Computed values

When Cu2GaBS4 in I-4 is calculated with DFT (r2SCAN) (remark: without LO-TO splitting), the highest phonon wavenumber at q = 0 (without LO–TO splitting) is 599 1/cm. We ran r2SCAN+U on Rb2NaMnF6 in I4/mmm (remark: without LO-TO splitting) and found that its highest phonon wavenumber at q = 0 (without LO–TO splitting) is 554 1/cm. When Mg3IrO6 in R-3 is calculated with DFT (r2SCAN) (remark: without LO-TO splitting), the highest phonon wavenumber at q = 0 (without LO–TO splitting) is 781 1/cm. We ran DFT (r2SCAN) on In3AlO6 in R-3 (remark: without LO-TO splitting) and found that its highest phonon wavenumber at q = 0 (without LO–TO splitting) is 689 1/cm. When TbAgSe2 in I41md is calculated with DFT (r2SCAN) (remark: has imaginary modes; without LO-TO splitting), the highest phonon wavenumber at q = 0 (without LO–TO splitting) is 186 1/cm. We ran DFT (r2SCAN) on BaSrZn2O2Te2 in P3m1 (remark: without LO-TO splitting) and found that its highest phonon wavenumber at q = 0 (without LO–TO splitting) is 579 1/cm. When Ga(SO4)F in P-1 is calculated with DFT (r2SCAN) (remark: without LO-TO splitting), the highest phonon wavenumber at q = 0 (without LO–TO splitting) is 1205 1/cm. When InNbB2O6 in Pmn21 is calculated with DFT (r2SCAN) (remark: has imaginary modes; without LO-TO splitting), the highest phonon wavenumber at q = 0 (without LO–TO splitting) is 1509 1/cm. We ran DFT (r2SCAN) on Gd3WO6Cl3 in P63/m (remark: without LO-TO splitting) and found that its highest phonon wavenumber at q = 0 (without LO–TO splitting) is 796 1/cm. When Nb2F5 in Im-3m is calculated with DFT (r2SCAN) (remark: without LO-TO splitting), the highest phonon wavenumber at q = 0 (without LO–TO splitting) is 589 1/cm. We ran DFT (r2SCAN) on Sr2GaAlS5 in Cmc21 (remark: without LO-TO splitting) and found that its highest phonon wavenumber at q = 0 (without LO–TO splitting) is 424 1/cm. We ran DFT (r2SCAN) on Ba3(PO4)2 (barium phosphate) in P21/c (remark: has imaginary modes; without LO-TO splitting) and found that its highest phonon wavenumber at q = 0 (without LO–TO splitting) is 1076 1/cm. Experiment gives Ba3(PO4)2 (R-3m) a highest zone-centre phonon of 1043 cm⁻¹ (powder, Raman). We ran DFT (r2SCAN) on Zn3GeTe2F6 in C2 (remark: without LO-TO splitting) and found that its highest phonon wavenumber at q = 0 (without LO–TO splitting) is 640 1/cm. We ran DFT (r2SCAN) on BeS (beryllium sulfide) in P63mc (remark: without LO-TO splitting) and found that its highest phonon wavenumber at q = 0 (without LO–TO splitting) is 672 1/cm. We ran DFT (r2SCAN) on MgPd2F8 in C2/m (remark: without LO-TO splitting) and found that its highest phonon wavenumber at q = 0 (without LO–TO splitting) is 611 1/cm. We ran DFT (r2SCAN) on Na5AuO4 in C2/m (remark: without LO-TO splitting) and found that its highest phonon wavenumber at q = 0 (without LO–TO splitting) is 556 1/cm. When Mn2ScO5 in Pbam is calculated with r2SCAN+U (remark: has imaginary modes; without LO-TO splitting), the highest phonon wavenumber at q = 0 (without LO–TO splitting) is 742 1/cm. When Rb2SnSi3O9 in P63/m is calculated with DFT (r2SCAN) (remark: without LO-TO splitting), the highest phonon wavenumber at q = 0 (without LO–TO splitting) is 1162 1/cm. When AgScP2S6 in P-31c is calculated with r2SCAN+rVV10 (remark: without LO-TO splitting), the highest phonon wavenumber at q = 0 (without LO–TO splitting) is 567 1/cm. We ran DFT (r2SCAN) on TiGeSi in Cmcm (remark: without LO-TO splitting) and found that its highest phonon wavenumber at q = 0 (without LO–TO splitting) is 340 1/cm. When C5H6O4 in P-1 is calculated with r2SCAN+rVV10 (remark: without LO-TO splitting), the highest phonon wavenumber at q = 0 (without LO–TO splitting) is 3179 1/cm. When Ba2NiTe3O12 in R-3m is calculated with r2SCAN+U (remark: has imaginary modes; without LO-TO splitting), the highest phonon wavenumber at q = 0 (without LO–TO splitting) is 803 1/cm. When NaHF2 (sodium bifluoride) in Pnnm is calculated with DFT (r2SCAN) (remark: without LO-TO splitting), the highest phonon wavenumber at q = 0 (without LO–TO splitting) is 1512 1/cm. As measured, NaHF2 (R-3m) has a highest zone-centre phonon of 1500 cm⁻¹ (A2u, HF2 asymmetric stretch, broad band, vibrational and neutron spectroscopy). We ran DFT (r2SCAN) on Ni4Pt in I4/m (remark: without LO-TO splitting) and found that its highest phonon wavenumber at q = 0 (without LO–TO splitting) is 255 1/cm. We ran DFT (r2SCAN) on CaZrS3 (calcium zirconium sulfide) in Pnma (remark: without LO-TO splitting) and found that its highest phonon wavenumber at q = 0 (without LO–TO splitting) is 354 1/cm. We ran DFT (r2SCAN) on PdP2 (palladium diphosphide) in C2/c (remark: without LO-TO splitting) and found that its highest phonon wavenumber at q = 0 (without LO–TO splitting) is 462 1/cm. We ran r2SCAN+rVV10 on Al2Se2S in C2/m (remark: without LO-TO splitting) and found that its highest phonon wavenumber at q = 0 (without LO–TO splitting) is 456 1/cm. We ran r2SCAN+U on trigonal Fe3B7O13Cl boracite (remark: without LO-TO splitting) and found that its highest phonon wavenumber at q = 0 (without LO–TO splitting) is 1370 1/cm. When B19 TiAu in Pmma is calculated with DFT (r2SCAN) (remark: without LO-TO splitting), the highest phonon wavenumber at q = 0 (without LO–TO splitting) is 207 1/cm. We ran DFT (r2SCAN) on EuMnSbF in P4/nmm (remark: without LO-TO splitting) and found that its highest phonon wavenumber at q = 0 (without LO–TO splitting) is 256 1/cm. When Al5Sb3Se3 in Pmm2 is calculated with r2SCAN+rVV10 (remark: without LO-TO splitting), the highest phonon wavenumber at q = 0 (without LO–TO splitting) is 414 1/cm. When TlAgS in Pnma is calculated with DFT (r2SCAN) (remark: without LO-TO splitting), the highest phonon wavenumber at q = 0 (without LO–TO splitting) is 265 1/cm.